Computed values

With r²SCAN, we obtain for Ba1 Ge3 O9 Zr1 (P-6c2, #188) a volume of 15.7 Å3/atom.
When Pr2Mn3Cu9As7 (P-6) is measured, the volume is 16.13 Å³/atom (173 K, diffraction). Calculations on Pr2Mn3Cu9As7 (P-6) with r²SCAN yield a volume of 16.1 Å3/atom.
With r²SCAN, we obtain for Ba2 Lu2 O5 (Ima2, #46) a volume of 17.8 Å3/atom.
In experiments on In1 Nb1 O8 Te2 (Pca21), the volume is 13.19 Å³/atom (298 K, diffraction). With r²SCAN, we obtain for In1 Nb1 O8 Te2 (Pca2_1, #29) a volume of 13.4 Å3/atom.